Calculations on SnSr2S4 (Ama2, No. 40) with r2SCAN+rVV10 yield a magnetization M of 0.00 Bohr magnetons per atom. Calculations on GdF3 (P63/m) with DFT-r2SCAN yield a formation energy from the elements of -4.39 eV per atom. Measurements on GdF3 (Pnma) find a formation enthalpy of -1699 kJ/mol, or -4.402 eV/atom (298.15 K, calorimetry). Calculations on L12 Au3Ag (Pm-3m, No. 221) with DFT-PBEsol yield an ω_log of 9.5 meV and a product λ⟨ω²⟩ of EPC constant and mean square phonon frequency of 20 meV². With r2SCAN+rVV10, we obtain for SrPdAs2 (Pmmm) a magnetization M of 0.00 Bohr magnetons per atom. With DFT-r2SCAN, we obtain for Ca3SnH (Pm-3m) a theoretical density of 3.31 g/cm^3, an energy above the lowest-energy combination of other phases of 122 meV atom⁻¹, a cohesion energy of 2.93 eV per atom and a D(EF) of 0.41 per eV per atom. With r2SCAN, from the optical spectrum, we obtain for SrSi2 (P6/mmm, No. 191) a Drude plasma frequency of 5.90 eV. With DFT-PBE, we obtain for Be2Rh (I4/mmm, No. 139) a cell volume per atom of 10.0 Å^3/atom. With DFT-r2SCAN, we obtain for AgMnAs (P4/nmm, No. 129) an electron density-of-states effective mass of 0.12 mₑ, a m*e along the lightest axis of 0.10 mₑ, an effective electron mass mn* in the direction of largest mass of 0.22 mₑ, a CB to CB+1 separation ΔE at the CBM k-point of 1.27 eV, a m*_DOS,h of 1.80 mₑ and a hole effective mass in the lightest direction of 1.06 mₑ. With DFT-r2SCAN, we obtain for Zn2Ir5GeB2 (Pmc21, No. 26) a magnetization M of 0.00 Bohr magnetons per atom. Calculations on ordered Mg0.5Hg0.5O (R-3m, No. 166) with r2SCAN+rVV10 with independent particles and HSE06's gap, where absorption reaches 1 per μm (remark: by direct transitions alone, 0.72 eV above the indirect gap) yield a threshold energy hν for an absorption coefficient of 1 per micron of 3.87 eV. Calculations on CdOHBr (R3m, No. 160) with r2SCAN+rVV10 yield a calculated VBM–CBM gap of 2.13 eV. With r2SCAN+rVV10, we obtain for KNaLuF5 (Ama2) a magnetization M of 0.00 Bohr magnetons per atom.